compound  space group  system  observed  method  remark  result
HfTi2Te3H6  #8  -  -  r²SCAN  -  highest phonon frequency at q = 0 for the cell used in the calculation 1312 cm^-1; excess enthalpy over a mechanical mixture of R3m HfTeH2 and R3m TiTeH2 8.607 meV/atom
Sc3ZrN4  #65  lattice parameters set to Sc3TiN4 values  -  PBEsol  -  electron-phonon coupling constant λ 0.252; electron MFP at 300 K 20.74 nm
Ti2NbGe3  P-6m2  -  -  HSE06  doubtful: it includes the strain energy of another functional's geometry  ΔHf -0.41 eV per atom
Ba2AgAuP2  #187  -  -  r2SCAN+SOC  doubtful: it includes the strain energy of another functional's geometry  ΔHf -0.97 eV per atom
YZnSi  I41md  on the lattice of LaZnSi  -  PBEsol  -  phonon-limited basal-plane resistivity at 300 K 37.73 uOhm cm; e-ph resistivity at 300 K (I ∥ c) 35.26 uOhm cm; electron-phonon coupling constant λ 0.474; electron MFP at 300 K 5.005 nm
Cs2PbS2O8  #166  -  -  LDA  -  harmonic mean of the directional hole effective masses 2.466 m_e
L12 ZrRh3  #221  +1.2% equibiaxial strain in (111)  unstrained ZrRh3 (Cu3Au-type, Pm-3m): a = 3.887 Å (rhodium-rich limit of homogeneity range)  r²SCAN  -  lattice constant a 3.951 Å; ρ_calc 10.77 g/cc; average distance from each atom to its closest neighbor 2.776 Å; distance from zirconium to the closest atom in its first coordination shell 2.776 Å; first-shell Zr bond distance (max.) 2.812 Å; lattice strain perpendicular to the (111) planes -0.705 %
Li2ZnThTe4  #10  -  -  PBEsol  -  electron band mass 0.39 m_e
HgIn2SnI4  #12  -  -  r²SCAN  -  average high-frequency dielectric constant 7.849; long-wavelength refractive index n∞ averaged over polarisation directions 2.802
YAu4CuGa2  #123  -  -  r²SCAN  -  ΔHf -0.35 eV per atom
CaLaAuIn  #216  -  -  HSE06  -  V/N 27.9 Å³/atom
β-lead(IV) oxide  -  +0.5% equibiaxial strain in (110)  unstrained PbO2 (P42/mnm): volume 13.88 Å³/atom (diffraction)  HSE06  -  V/N 14.0 Å³/atom